Simulation summary

crystal  symmetry  method  remark  ΔE_f [eV per atom]  expt.
CdGeBr₆  #148  BEEF-vdW  -  -0.68  -
Sr₂ZnNBi  #11  optB88-vdW  doubtful: it includes the strain energy of another functional's geometry  -0.93  -
magnesium mercury chloride (MgHg₂Cl₆)  #12  rVV10  -  -1.17  -
MgCd2Zn3Se6  Cm  PBEsol  -  -0.70  -
CaLaAsTe  #160  LAK  doubtful: it includes the strain energy of another functional's geometry  -1.70  -
Ta2N  P63/mmc  HSE06  -  -0.76  Ta2N (phase not stated): formation enthalpy = -270.9 kJ/mol (298 K)
indium gallium aluminum antimonide (InGaAl₂Sb₄)  #82  LDA  doubtful: it includes the strain energy of another functional's geometry  -0.11  -
In₄AlP₃As₂  #160  PBEsol  -  -0.24  -
Ca₂InO₃F  #129  r²SCAN  -  -2.75  -
NaBa₂SbO  #123  PBEsol  -  -1.57  -
MgPdInSn  P3m1  optB86b-vdW  -  -0.34  -
Cd2Mn2SeTe3  P3m1  r²SCAN  not the ground state  -0.62  -
La₈Se₃S₉  #6  LDA  doubtful: it includes the strain energy of another functional's geometry  -2.25  -
Ga₂Si₂O₇  #227  PBEsol  -  -2.26  -
titanium tantalum aluminum carbide (Ti₂TaAlC₂)  #186  HSE06  -  -0.89  -
Sr2PtSe  P4/mmm  PBEsol  -  -1.24  -
niobium titanium silicide (NbTiSi₂)  #38  rev-vdW-DF2  -  -0.66  -
Hg₆SeS₅  #1  MACE-MPA-0+D3(BJ) (machine-learned potential)  -  -0.21  -
LaMg₃ intermetallic  #194  r²SCAN  -  -0.09  LaMg3 (Fm-3m): formation enthalpy = -53.6 kJ/mol
cadmium zinc sulfide (CdZnS₂)  #31  r²SCAN+D3(BJ)  -  -0.93  -
lutetium titanium niobium germanide (Lu₂TiNbGe₂)  #115  PET-OMat-S (machine-learned potential)  -  -0.68  -
CaCd2O3  P-3m1  RPA@r²SCAN  -  -1.94  -
FeAs2  I4/mcm  PET-OMat-S (machine-learned potential)  -  0.05  FeAs2 (Pnnm): formation enthalpy = -86 kJ/mol (powder, high-temperature calorimetry by Stolyarova)
barium zinc phosphide (Ba₃Zn₂P₄)  #12  r²SCAN+SOC  -  -1.02  -